Crystal & Symmetry & System & Functional & Remark & Calculated smallest direct gap [eV] & experimental value \\
\hline
SbPS4 & C2221 & (110) surface, 10.9 Å film & PBEsol & doubtful: the cells may differ in a second way, such as a distortion that only some of them made, so their differences needn't come from the stated change & 1.842 & - \\
LiBaBi & P63/mmc & (11-20) surface, 9.9 Å film & HSE06 & - & 0.916 & - \\
Cu2SiSe3 & Cmc21 & (100) surface, 5.7 Å film & HSE06 & - & 2.558 & - \\
AlBN2 (11-20) surface & R3m & slab thickness = 4.3 Å & sX-LDA & - & 2.039 & - \\
KSnF3 & R-3 & - & mBEEF & - & 4.588 & - \\
BaLaCuS3 & P21/m & - & HSE12s & - & 1.807 & - \\
AsP & R-3m & two-dimensional crystal, 2 layers thick & HSE06+D3(BJ) & - & 2.403 & bulk AsP (alloy, Cmce): band gap = 0.23 eV (FTIR absorption) \\
SrZn2F6 (11-20) surface & P-31m & slab thickness = 5.3 Å & PBEsol & - & 4.698 & - \\